[r2SCAN] cubic TaKO3 [Pm-3m, No. 221] (remark: without LO-TO splitting): highest phonon wavenumber at q = 0 (without LO–TO splitting) = 531 cm-1; vs measured: highest zone-centre phonon 546 cm⁻¹ (single crystal, 300 K, hyper-Raman scattering)
[r2SCAN] monoclinic TiPbO4 [P2/c, No. 13], (110) surface: E_surf = 0.99 J/m2
[HSE06] tetragonal Sn2TiO4 [P42/mbc, No. 135]: theoretical minimum direct energy gap = 2.00 eV, theoretical band gap with SOC = 1.95 eV; vs measured: band gap 1.5 eV (powder, surface photovoltage spectroscopy)
[r2SCAN] monoclinic In3PTe3 [Cm, No. 8]: volume per atom = 33.3 Å3/atom
[PBEsol against the same mixture relaxed again] monoclinic PdCaSi [P21/c, No. 14], compare: mixture: energy above the competing phase assemblage at the GGA-PBEsol level = 2 meV per atom
[GW (G₀W₀@r²SCAN)] trigonal Cd3Te2S [P3m1, No. 156], start: r²SCAN: theoretical band gap = 1.22 eV
[r2SCAN] rhombohedral IrO3 [R-3c, No. 167], (11-20) surface: E_vac − EF = 6.79 eV
[r2SCAN] rhombohedral ZrLi2TeO6 [R3, No. 146], (01-12) surface (remark: may be polar): E_surf = 1.44 J/m2
[r2SCAN] tetragonal ZrMg2 [I4/mmm, No. 139]: density = 3.48 g/cm^3, formation energy with respect to competing phases = 13 meV per atom, electronic density of states at the Fermi level N(EF) = 0.35 per eV per atom
[HSE06+D3] tetragonal HgAg2GeSe4 [I-4, No. 82]: net magnetic moment μ = 0.00 μ_B/atom
[r2SCAN] cubic AlRuCoTi [F-43m, No. 216], (210) surface, without spin polarization: E_surf = 3.05 J/m2
[r²SCAN (on a learned potential's structures, which DFT didn't relax again where its forces were small, with any size correction from that potential's own relaxations)] Sc2GeO5 [C2/c]: lowest energy barrier for long-range migration of interstitial Cu = 0.984 eV
[r2SCAN] B2 CdDy: volume per atom = 25.7 Å3/atom
[r²SCAN+rVV10] Rb2LiPO4 [Cmc21]: volume per atom = 15.2 Å3/atom; vs measured: volume 15.45 Å³/atom (296 K, diffraction)
[r2SCAN] Sc2MgS4 thiospinel, (100) surface (remark: may be polar): E_surf = 0.89 J/m2
[r2SCAN] cubic PbEu3O [Pm-3m, No. 221]: ΔEf = -1.69 eV/atom